Simulation summary

Task: estimate the DFT (r2SCAN) result for Y5Al2Ge in I4/mcm.
Answer: electron occupation of the 4d subshell per yttrium atom 2.0, centroid of the occupied Y 4d PDOS (EF = 0) -1.51 eV, electron occupation of the 3p subshell per aluminum atom 2.5, centroid of the occupied Al 3p PDOS (EF = 0) -1.68 eV, electron occupation of the 4s subshell per germanium atom 1.4 and centroid of the occupied Ge 4s PDOS (EF = 0) -8.33 eV

Q: What does r2SCAN+rVV10 give for C14H4N2O8Pb2 in C2/c?
A: The electron occupation of the 2p subshell per oxygen atom is 4.7, the oxygen 2p band centre (filled states only, valence band top at zero) is -3.04 eV, the electron occupation of the 2p subshell per nitrogen atom is 3.5, the nitrogen 2p band centre (filled states only, valence band top at zero) is -4.52 eV, the electron occupation of the 1s subshell per hydrogen atom is 0.7 and the hydrogen 1s band centre (filled states only, valence band top at zero) is -6.00 eV.

Task: estimate the r2SCAN+rVV10 result for KBa2PaS5 in Immm.
Answer: K-site Vzz 1.04 ×10²¹ V/m², K quadrupolar asymmetry parameter ηQ 0.57, magnitude of the K quadrupole coupling constant 1.52 MHz, highest zero-field quadrupole resonance frequency of the K nuclei 0.801 MHz, Ba-site Vzz -7.06 ×10²¹ V/m² and Ba quadrupolar asymmetry parameter ηQ 0.44

Q: What does DFT (r2SCAN) give for Fe3Se4 in I41?
A: The conduction-band density-of-states effective mass is 3.4 m₀, the effective DOS Nc (T = 300 K) is 1.6e+20 cm^-3, the CB1–CB2 separation within the CBM spin channel is 0.37 eV, the hole effective mass mh* is 3.5 m₀, the density-of-states mass md* for holes is 3.8 m₀ and the effective DOS Nv (T = 300 K) is 1.9e+20 cm^-3.

Q: What does DFT (r2SCAN) give for HfTa2Al2 in P4/mbm?
A: The volume is 17.6 Å³/atom.

Task: estimate the DFT (r2SCAN) result for Pd8CuGe2 in Immm.
Answer: electronic DOS at the Fermi energy 0.39 per eV per atom

Task: estimate the r2SCAN+rVV10 result for Sb16Se3 in R-3m.
Answer: Fermi-level DOS projected onto Sb 5s orbitals (per eV per Sb atom) 0.016, Fermi-level DOS projected onto Sb 5p orbitals (per eV per Sb atom) 0.090 and Fermi-level DOS projected onto Se 4p orbitals (per eV per Se atom) 0.050

Task: estimate the DFT (r2SCAN) result for PdPt6Sb in P4/mmm.
Answer: electron occupation of the 4d subshell per palladium atom 9.3, centroid of the occupied Pd 4d PDOS (EF = 0) -2.57 eV, electron occupation of the 5d subshell per platinum atom 9.0, centroid of the occupied Pt 5d PDOS (EF = 0) -3.30 eV, electron occupation of the 5s subshell per antimony atom 1.6 and centroid of the occupied Sb 5s PDOS (EF = 0) -10.48 eV

Task: estimate the DFT (r2SCAN) result for ZrIrPdZn in F-43m.
Answer: calculated band-gap energy 0.00 eV

Q: What does r2SCAN+rVV10 give for Na4MnSc3Te8 in R-3m?
A: The Mn–Te nearest-neighbor distance is 2.88 angstrom, the Sc–Te nearest-neighbor distance is 2.92 angstrom and the Na–Te nearest-neighbor distance is 3.16 angstrom.

Q: What does DFT (r2SCAN) give for Ag2Au2In in C2/c?
A: The interband imaginary permittivity ε″ at 0.5 eV is 102, the interband imaginary permittivity ε″ at 0.75 eV is 60, the interband imaginary permittivity ε″ at 1 eV is 39, the interband imaginary permittivity ε″ at 1.25 eV is 26, the interband imaginary permittivity ε″ at 1.5 eV is 15 and the interband imaginary permittivity ε″ at 2 eV is 7.6.

Q: What does r2SCAN+rVV10 give for Ca2HgBr6 in C2/m?
A: The calculated band-gap energy is 2.35 eV.

Task: estimate the DFT (r2SCAN) result for Mn2VAl in P4/mmm.
Answer: electronic DOS at the Fermi energy 0.38 per eV per atom

Q: What does r2SCAN+U give for NH4VP2O7 in P21/c?
A: The bulk elastic modulus is 58 GPa.

Task: estimate the DFT (r2SCAN) result for Cs2C2O4 in P21/c.
Answer: C44 8.4 GPa, C55 9.0 GPa, C66 10.0 GPa, C15 -1.4 GPa, C25 -1.2 GPa and C35 2.2 GPa

Q: What does DFT (r2SCAN) give for LaNiGa in C2/m?
A: The C46 is 3.8 GPa.

Task: estimate the DFT (r2SCAN) result for NaAlSeS in Cc.
Answer: me* 0.28 m₀

Q: What does r2SCAN shifted to the HSE06 gap give for BaCuBS3 in C2/m?
A: The calculated optical absorption onset relative to Eg is 0.04 eV, the direct optical absorption onset E_onset at 10 μm⁻¹ is 2.42 eV, the linear absorption coefficient (direct transitions, 589 nm) is 0.00 per μm and the ideal PCE at 0.5 μm absorber thickness (direct transitions only) is 19.6 %.

Task: estimate the DFT (r2SCAN) result for HfZrTiNi3PdAs4 in Pm.
Answer: maximum ρλ over the transport axes 258 ×10⁻¹⁶ Ω m²

Q: What does r2SCAN+rVV10 give for Ba2PdPH in P21/m?
A: The VB1–VB2 splitting is 0.40 eV.

Q: What does r2SCAN+rVV10 give for C12H9Cl3N2Sn in P-1?
A: The effective mass mn* for electrons 8° away from [111] is 6.7 m₀, the effective mass mn* for electrons 16° away from [1−10] is 19 m₀ and the effective mass mn* for electrons 14° away from [11−1] is 37 m₀.

Task: estimate the r2SCAN+rVV10 result for CsSnSbSe3 in P21/m.
Answer: Cs-site Vzz -7.27 ×10²¹ V/m², Cs quadrupolar asymmetry parameter ηQ 0.90, magnitude of the Cs quadrupole coupling constant 0.603 MHz, highest zero-field quadrupole resonance frequency of the Cs nuclei 0.118 MHz, Sn-site Vzz -10.9 ×10²¹ V/m² and Sn quadrupolar asymmetry parameter ηQ 0.07

Q: What does DFT (r2SCAN) give for 3R-AgGaO2?
A: The shear modulus is 48.4 GPa, the elastic modulus (E) is 132 GPa, the Poisson's ratio ν is 0.36, the mass density is 7.27 g/cm3, the bulk modulus −V(∂P/∂V) is 157 GPa and the A^U is 7.7.
Measurements on AgGaO2 (R-3m) find a bulk modulus of 172 GPa (delafossite, powder, high-pressure X-ray diffraction).

Q: What does r2SCAN+U give for TlBa2FeO5 in Cmc21?
A: The Fe–O nearest-neighbor distance is 1.84 angstrom, the Tl–O nearest-neighbor distance is 2.17 angstrom and the Ba–O nearest-neighbor distance is 2.66 angstrom.

Q: What does DFT (r2SCAN) give for ordered NbGa0.5Al0.5 in P21/m?
A: The mean Nb Bader volume is 17.3 Å³, the mean Ga Bader volume is 19.7 Å³ and the mean Al Bader volume is 12.2 Å³.

Q: What does DFT (r2SCAN) give for MgPt9Zn2 in P4/mmm?
A: The Fermi-level DOS projected onto Pt 5d orbitals (per eV per Pt atom) is 0.90 and the Fermi-level DOS projected onto Zn 3d orbitals (per eV per Zn atom) is 0.023.

Q: What does DFT (r2SCAN) give for Hf3CuZn2 in P4/mmm?
A: The shear modulus is 46.7 GPa, the elastic modulus (E) is 125 GPa, the Poisson's ratio ν is 0.34, the mass density is 11.6 g/cm3, the bulk modulus −V(∂P/∂V) is 127 GPa and the A^U is 1.6.

Q: What does DFT (r2SCAN) give for La2W2O7(TeO3)2 in P-1?
A: The electron occupation of the 5d subshell per lanthanum atom is 1.0, the lanthanum 5d band centre (filled states only, valence band top at zero) is -3.01 eV, the electron occupation of the 4f subshell per lanthanum atom is 0.2, the lanthanum 4f band centre (filled states only, valence band top at zero) is -1.97 eV, the electron occupation of the 5d subshell per tungsten atom is 3.1 and the tungsten 5d band centre (filled states only, valence band top at zero) is -4.06 eV.

Q: What does r2SCAN+rVV10 give for C8H24Br3N4O4Pd in C2?
A: The ⟨q_Bader⟩(N) is -1.07 e, the ⟨q_Bader⟩(H) is 0.27 e, the ⟨q_Bader⟩(Pd) is 0.93 e, the ⟨q_Bader⟩(C) is 0.41 e, the ⟨q_Bader⟩(O) is -1.16 e and the ⟨q_Bader⟩(Br) is -0.62 e.

Q: What does r2SCAN+rVV10 give for C24H22Br6N4O2Pt in P-1?
A: The me* is 3.10 m₀.

Q: What does r2SCAN+rVV10 give for Ba2ThCd2Sb4 in C2/m?
A: The ⟨q_Bader⟩(Ba) is 1.32 e, the ⟨q_Bader⟩(Th) is 1.84 e, the ⟨q_Bader⟩(Cd) is 0.21 e and the ⟨q_Bader⟩(Sb) is -1.22 e.

Q: What does DFT (r2SCAN) give for Sr2Ni4AlGe3 in P-4m2?
A: The C11 is 158 GPa, the C12 is 48.8 GPa, the C13 is 75.1 GPa, the C33 is 119 GPa, the C44 is 56.2 GPa and the C66 is 30.0 GPa.